Simulation summary

formula; symmetry; theory; remark; result; experiment
Ti₂CoIrSb₂; No. 6; hybrid DFT (HSE06); -; "calculated minimum direct band gap 1.43 eV; calculated band gap with SOC 1.19 eV; calculated minimum direct band gap with spin-orbit coupling 1.35 eV"; -
K₂CeCu₂S₄; No. 12; hybrid DFT (HSE06); -; "calculated minimum direct band gap 1.50 eV; calculated band gap with SOC 1.16 eV; calculated minimum direct band gap with spin-orbit coupling 1.41 eV"; -
hafnium tetraiodide (HfI₄); No. 15; hybrid DFT (HSE06); -; "calculated minimum direct band gap 2.86 eV; calculated band gap with SOC 2.55 eV; calculated minimum direct band gap with spin-orbit coupling 2.55 eV"; -
ThHfFe2H6; R-3m; hybrid DFT (HSE06); -; "calculated minimum direct band gap 1.42 eV; calculated band gap with SOC 1.38 eV; calculated minimum direct band gap with spin-orbit coupling 1.38 eV"; -
SrIr₄In₂Ge₄; No. 121; DFT (r2SCAN); -; "calculated minimum direct band gap 0.69 eV; calculated band gap with SOC 0.15 eV"; band gap 0.25 eV (optical)
GeOF2; P21; hybrid DFT (HSE06); -; "calculated minimum direct band gap 6.47 eV; calculated band gap with SOC 6.32 eV"; -
Sr5As2OSe; Cmc21; hybrid DFT (HSE06); -; "calculated minimum direct band gap 1.69 eV; calculated band gap with SOC 1.60 eV"; -
SrFeSbO₅; No. 15; hybrid DFT (HSE06); -; "calculated minimum direct band gap 3.98 eV; calculated band gap with SOC 3.98 eV"; -
Cu₂HgO₄; No. 88; hybrid DFT (HSE06); -; "calculated minimum direct band gap 1.61 eV; calculated band gap with SOC 1.58 eV; calculated minimum direct band gap with spin-orbit coupling 1.58 eV"; -
ZnB₃O₄(OH)₃; No. 14; hybrid DFT (HSE06); -; "calculated minimum direct band gap 6.91 eV; calculated band gap with SOC 6.91 eV"; -
Cs3VCl7; P4/mbm; hybrid DFT (HSE06); -; calculated minimum direct band gap 1.95 eV; -
K₃Tm₂YSe₆; No. 12; hybrid DFT (HSE06); 4f levels left out; calculated minimum direct band gap 3.33 eV; -
Rb3TlU2Te6; C2/m; hybrid DFT (HSE06); -; calculated minimum direct band gap 1.20 eV; -
MnI₂·2H₂O; No. 12; hybrid DFT (HSE06); -; "calculated minimum direct band gap 4.26 eV; calculated band gap with SOC 4.19 eV"; -
Na₂HgSiS₄; No. 82; hybrid DFT (HSE06); -; "calculated minimum direct band gap 3.52 eV; calculated band gap with SOC 3.25 eV; calculated minimum direct band gap with spin-orbit coupling 3.51 eV"; -
InS; R-3m; hybrid DFT (HSE06); -; "calculated minimum direct band gap 1.38 eV; calculated band gap with SOC 0.69 eV"; "InS (orthorhombic, Pnnm): band gap 2.11 eV (single crystal, 10 K, optical absorption); InS (β, orthorhombic): smallest direct gap 2.58 eV"
RuSbAs; Pmn21; hybrid DFT (HSE06); -; "calculated minimum direct band gap 1.18 eV; calculated band gap with SOC 0.72 eV; calculated minimum direct band gap with spin-orbit coupling 1.17 eV"; -
KNpS₂; No. 166; hybrid DFT (HSE06); -; calculated minimum direct band gap 1.38 eV; -
tetragonal perovskite TiSnO3; P4mm; hybrid DFT (HSE06); -; "calculated minimum direct band gap 3.33 eV; calculated band gap with SOC 2.13 eV; calculated minimum direct band gap with spin-orbit coupling 3.29 eV"; TiSnO3 (R-3): band gap 1.82 eV (powder, diffuse reflectance)
MgGaAlTe₄; No. 82; hybrid DFT (HSE06); -; "calculated minimum direct band gap 2.74 eV; calculated band gap with SOC 1.97 eV; calculated minimum direct band gap with spin-orbit coupling 2.45 eV"; -
double perovskite Ca₂FeWO₆; No. 14; hybrid DFT (HSE06); -; "calculated minimum direct band gap 2.27 eV; calculated band gap with SOC 2.09 eV"; -
NaGa(SO₄)₂; No. 12; DFT (r2SCAN); -; calculated minimum direct band gap 5.54 eV; -
Rb3Sc2UTe6; C2/m; r2SCAN+rVV10; -; "calculated minimum direct band gap 0.31 eV; calculated band gap with SOC 0.10 eV"; -
Ag₅BiSe₄; No. 71; hybrid DFT (HSE06); -; "calculated minimum direct band gap 0.82 eV; calculated band gap with SOC 0.43 eV; calculated minimum direct band gap with spin-orbit coupling 0.64 eV"; -
HgSb₂F₁₂; No. 2; hybrid DFT (HSE06); -; "calculated minimum direct band gap 5.25 eV; calculated band gap with SOC 5.12 eV; calculated minimum direct band gap with spin-orbit coupling 5.12 eV"; -
K₃NaFe₂O₈; No. 164; hybrid DFT (HSE06); -; calculated minimum direct band gap 3.45 eV; -
CsKCrO₄; No. 11; hybrid DFT (HSE06); -; "calculated minimum direct band gap 4.66 eV; calculated band gap with SOC 4.66 eV"; -
NaTlUBr₆; No. 163; hybrid DFT (HSE06); -; calculated minimum direct band gap 2.90 eV; -
Sc₁₁Nb₃O₂₄; No. 1; GW (G0W0@r2SCAN); -; "calculated minimum direct band gap 5.23 eV; Z_VBM 0.76; Z(CBM) 0.78; calculated band gap with SOC 5.18 eV; calculated minimum direct band gap with spin-orbit coupling 5.22 eV"; -
Ba5Se4S; Immm; hybrid DFT (HSE06); -; "calculated minimum direct band gap 2.91 eV; calculated band gap with SOC 2.70 eV; calculated minimum direct band gap with spin-orbit coupling 2.85 eV"; -
Ba₃SnS₄; No. 25; hybrid DFT (HSE06); -; "calculated minimum direct band gap 1.29 eV; calculated band gap with SOC 1.27 eV; calculated minimum direct band gap with spin-orbit coupling 1.27 eV"; -
CaBi₄S₇; No. 8; GW (G0W0@r2SCAN); -; "calculated minimum direct band gap 1.73 eV; Z_VBM 0.75; Z(CBM) 0.79; calculated band gap with SOC 1.05 eV; calculated minimum direct band gap with spin-orbit coupling 1.10 eV"; -